FeMnSn4 in I422 was studied in PBEsol, where its formation energy from the elements equals -0.06 eV per atom.
Within r2SCAN, WC-type MoN in P-6m2 (-2% uniaxial strain along [1-100]) is found to have a lowest zone-center optical phonon frequency (negative if imaginary) of 492.8 cm⁻¹.
W5S6Se4 in Cm (-2.4% biaxial strain in the (001) plane) was studied in HSE06@PBE, where its computed lowest direct band-gap energy E_dir equals 1.857 eV.
Within PBEsol, CrN2Ta in P4/mmm (no spin) is found to have a computed band gap of 0.00 eV.
Ni4MgSn in P-6m2 (at 10 GPa) was studied in PBE, where its mean density of states in a window of roughly ±0.2 eV centred on E_F equals 0.603 states/eV per atom.
Within vdW-DF-cx, AgGaO2 in Cmmm is found to have a mean atomic volume of 14.7 Å^3/atom. Experiment gives AgGaO2 (Pna21) a volume of 13.59 Å³/atom (293 K, diffraction).
Within GFN1-xTB (tight binding), Ir (+1.5% biaxial strain in the (111) plane, other dimensions held) is found to have a strain energy E_s of 11.19 meV per atom and an avg. in-plane stress (+ = tension) of 6.700 GPa.
Within PBEsol, ordered Mg0.5Zn0.5O in P-6m2 (-2.25% biaxial strain in the (10-10) plane, other dimensions held) is found to have a computed lowest direct band-gap energy E_dir of 2.049 eV. In experiments on Mg0.5Zn0.5O (alloy, P63mc), the band gap is 4.5 eV (film).
LuMnFe11 in Imm2 was studied in PBE, where its formation energy from the elements equals -0.02 eV per atom.
Within LDA, Cd6S3SeTe2 in P3m1 (+2% biaxial strain in the (11-20) plane) is found to have a strain component in the direction normal to (11-20) of -2.115 %.
AlInN4Sc2 in P-4m2 (+0.75% biaxial strain in the (001) plane) was studied in PBEsol, where its electron effective mass m* equals 0.30 m₀.
Within PBE, NbWTe4 in P-6m2 (-0.5% uniaxial strain along [1-100]) is found to have a mean density of states in a window of roughly ±0.2 eV centred on E_F of 0.549 states/eV per atom.
Within PBEsol, YZnPO in R-3m (+1.6% biaxial strain in the (10-10) plane) is found to have a strain energy E_s of 5.056 meV per atom and an avg. in-plane stress (+ = tension) of 3.168 GPa.
Within PBEsol, AlBrPRb in Cc is found to have an average distance from the Al site to its 2 nearest neighbors of 2.257 Å.
Within LDA, Pb4S2SnTe3 in C2/m (-0.5% biaxial strain in the (001) plane) is found to have a mean atomic volume of 29.2 Å^3/atom.
N3TaV2 in P-6m2 (on the lattice of TaNb2N3) was studied in LDA (remark: doubtful), where its mean density of states in a window of roughly ±0.2 eV centred on E_F equals 0.142 states/eV per atom.